compound & space group & functional & remark & result & experiment \\
\hline
Ti$_2$CrH$_6$ & P$\bar{3}$m1 & DFT (PBE) & - & cell volume per atom 6.8 Å3/atom & - \\
Rb$_7$CuF$_9$ & P4/mmm & DFT (r2SCAN) & the magnetic order is undecided & maximum on-site magnetic moment 0.77 μ_B; saturation magnetization 0.03 T; magnitude of the spin polarization at the Fermi level 100 %; lowest energy among non-FM spin configurations, referenced to FM 0.0 meV per magnetic atom & - \\
AuTe₂Cl & Cmcm, no. 63 & r²SCAN+rVV10 & - & cell volume per atom 28.9 Å3/atom & volume = 26.16 Å³/atom (diffraction) \\
α-NaFeO$_2$ & R$\bar{3}$m & r²SCAN+U & - & CBM spin splitting 0.00 eV & - \\
PbPdO2 & Imma & hybrid DFT (HSE06) & - & calculated direct gap E$_g$^dir 1.70 eV; theoretical density 9.43 g/cm3 & - \\
Ba3WO6 & Fm-3m & DFT (r2SCAN) & - & highest Γ-point phonon frequency without LO–TO splitting 850 cm^-1 & - \\
HoCuF$_4$ & Cmmm & r²SCAN+rVV10 & - & shear elastic modulus 52 GPa; Young's modulus 134 GPa & - \\
SbO2F & P21/c & hybrid DFT (HSE06) & - & calculated direct gap E$_g$^dir 3.32 eV & - \\
CsAuF$_6$ & F$\bar{4}$3m & DFT (r2SCAN) & - & formation energy from the elements -1.69 eV atom⁻¹ & - \\
Mn$_6$RhIrN & Pmmm & DFT (r2SCAN) & - & theoretical density 9.17 g/cm3; cohesive energy E$_c$ 4.49 eV atom⁻¹; DOS at the Fermi level 0.52 per eV per atom & - \\
L21 Co$_2$HfSi & - & r²SCAN+rVV10 & - & cell volume per atom 12.9 Å3/atom & - \\
Li$_2$NiFe$_3$F$_{12}$ & P321 & r²SCAN+U & - & theoretical density 3.93 g/cm3; E$_{compound}$ − E$_{competing}$ phases 10 meV/atom & - \\
CaHfN$_2$ & P4/nmm & hybrid DFT (HSE06) & - & calculated electronic band gap 2.89 eV & - \\
K$_5$Na$_3$S$_4$ & I$\bar{4}$2m & DD-r²SCANH & - & calculated electronic band gap 4.76 eV & - \\
LiYMgPt & F$\bar{4}$3m & DFT (r2SCAN) & - & formation energy from the elements -0.68 eV atom⁻¹ & - \\
Cu$_2$BeI$_4$ & I$\bar{4}$ & hybrid DFT (HSE06) & - & calculated direct gap E$_g$^dir 3.78 eV & - \\
BaSm$_2$O$_4$ & Cmcm & DFT (r2SCAN) & - & formation energy from the elements -3.44 eV atom⁻¹ & - \\
BaTaO$_2$N & P3$_1$21 & DFT (PBE) & - & total magnetic moment per atom 0.00 μ_B/atom & - \\
LiAgMg$_2$F$_6$ & Immm & DFT (r2SCAN) & - & cell volume per atom 11.1 Å3/atom & - \\
Sr$_2$Co$_2$O$_5$ & Pbam & PBE+U & - & cell volume per atom 12.7 Å3/atom & Sr2Co2O5 (Ima2): volume = 13.36 Å³/atom (diffraction) \\
LiCdIn2P3 & I-4m2 & DFT (r2SCAN) & - & cell volume per atom 22.8 Å3/atom & - \\
MnNb$_4$N$_5$ & R3m & DFT (r2SCAN) & - & formation energy from the elements -1.18 eV atom⁻¹ & - \\
C$_2$N$_2$S$_2$ & C2 & hybrid DFT (HSE06) & - & calculated direct gap E$_g$^dir 3.01 eV & - \\
GaAl2TeBr5 & Pm & HSEsol & - & total magnetic moment per atom 0.00 μ_B/atom & - \\
Pd$_2$As & Cmc2$_1$ & DFT (r2SCAN) & - & total magnetic moment per atom 0.00 μ_B/atom & - \\
(CNCl)(CCl$_4$) & P3m1 & r²SCAN+D4 & - & formation energy from the elements -0.03 eV atom⁻¹ & - \\
Be$_2$SiF$_8$ & P$\bar{3}$m1 & r²SCAN+rVV10 & - & total magnetic moment per atom 0.00 μ_B/atom & - \\
PbLu$_2$Se$_4$ & Cmc2$_1$ & DFT (PBEsol) & - & PBEsol orientation-averaged coefficient of linear thermal expansion α at 300 K in the full quasiharmonic approximation 12.7 10⁻⁶/K; PBEsol share of the thermal expansion from γ > 0 modes offset by γ < 0 modes at 300 K 1 % & - \\
Co$_3$GeSi$_2$ & P3 & DFT (r2SCAN) & - & total magnetic moment per atom 0.00 μ_B/atom & - \\
orthorhombic CuGeO$_3$ & Pmma & r²SCAN+rVV10 & - & formation energy from the elements -1.39 eV atom⁻¹ & - \\
NaMnTe2 & Pc & r²SCAN+rVV10 & - & theoretical density 4.60 g/cm3; cohesive energy E$_c$ 2.96 eV atom⁻¹; DOS at the Fermi level 0.17 per eV per atom & NaMnTe2 (P3m1): density = 4.068 g/cm³ (single crystal, X-ray density, single-crystal X-ray diffraction) \\
Fe$_2$V$_3$O$_8$ & Cmc2$_1$ & r²SCAN+U+rVV10 & - & formation energy from the elements -2.18 eV atom⁻¹ & - \\